Simulation summary

- NiAg8 (I4/mmm), strained +6.75% in shear between [001] and [100]: r2SCAN (remark: doubtful: two programs disagree under PBEsol) optical constant n at 193 nm 0.980
- HfTiIr4Zn2 (I-4m2): OFR2 (remark: doubtful: it includes the strain energy of another functional's geometry) E − E(P4/mmm order, 100% unlike pairs) 81.72 meV atom⁻¹
- FeRh2In (Fm-3m): SOGGA near-Fermi-level density of states (DOS, window half-width ≈ 0.4 eV) 1.009 states/eV per atom, spin polarisation near the Fermi level -75.36 %, largest single-site spin moment (m_max) 3.225 μ_B, MAE (positive for easy axis) 0.000 meV atom⁻¹, K_MCA (> 0 for an easy axis) 0.000 MJ/m³, orbital moment m_orb of the most strongly magnetic element 0.093 μ_B
- Ta3Ir4Al (P4/mmm): MACE-MPA-0 (machine-learned potential) shear modulus (VRH average) 116.0 GPa, Young's modulus E in the Hill approximation 305.7 GPa, elastic stiffness c11 480.0 GPa, elastic stiffness c12 177.0 GPa, elastic stiffness c13 194.2 GPa, elastic stiffness c33 431.0 GPa
- MgLa3Fe (Pm-3m): MACE-MPA-0 (machine-learned potential) atomic volume 31 Å3/atom
- TaRh2 (Cmmm): revTPSS near-Fermi-level density of states (DOS, window half-width ≈ 0.2 eV) 0.503 states/eV per atom
- SnZnSe2 (P4/mmm): PBEsol atomic volume 22 Å3/atom
- NiPd2Co (I4/mmm): LDA minimum optical phonon frequency ω_min at the Γ point (imaginary modes negative) 147.1 cm⁻¹
- BaMg4GeSi2 (P4/mmm): PBEsol minimum optical phonon frequency ω_min at the Γ point (imaginary modes negative) 91.83 cm⁻¹
- Ga3Al3P4N2 (P3m1), (11-20) in-plane biaxial strain of -3.6%: PBEsol+D3(BJ)-ATM energy relative to the unstrained structure 31.05 meV atom⁻¹, mean in-plane stress σ∥ (positive = tensile) -8.589 GPa
- CaTiCl6 (R-3): r2SCAN aggregate shear-wave velocity VS 2.376 km s⁻¹, Debye temperature from elastic wave velocities 266.8 K
- Cu3AlTe4 (I-42m), +2% uniaxial strain along [001]: r2SCAN lattice constant a 5.857 angstrom, unit-cell parameter c 12.23 angstrom, mass density 5.762 g/cc, average nearest-neighbour interatomic distance 2.561 angstrom, min. Te–1NN distance 2.548 angstrom, longest Te–neighbour distance in the first coordination sphere 2.635 angstrom
- Sn2TiO4 (P42/mbc), uniaxial [110] strain of +1.5%: r2SCAN lattice constant a 8.590 angstrom, unit-cell parameter c 5.921 angstrom, mass density 5.311 g/cc, average nearest-neighbour interatomic distance 2.016 angstrom, min. Ti–1NN distance 1.973 angstrom, longest Ti–neighbour distance in the first coordination sphere 1.989 angstrom [experiment: unstrained Sn2TiO4 (P42/mbc): a = 8.492, c = 5.923 Å (X-ray diffraction)]
- Ni5Cu2Au2 (Immm), (001) in-plane biaxial strain of +2%: PET-OMat-S (machine-learned potential) atomic volume 13 Å3/atom
- Y2Ga2Ge2N (I4/mmm), at 7.5 GPa: r2SCAN calculated Eg 0.0 eV
- tetragonal YC2 (I4/mmm), +1.8% shear strain between [100] and [001]: r2SCAN average nearest-neighbour interatomic distance 1.677 angstrom, min. Y–1NN distance 2.446 angstrom, longest Y–neighbour distance in the first coordination sphere 2.689 angstrom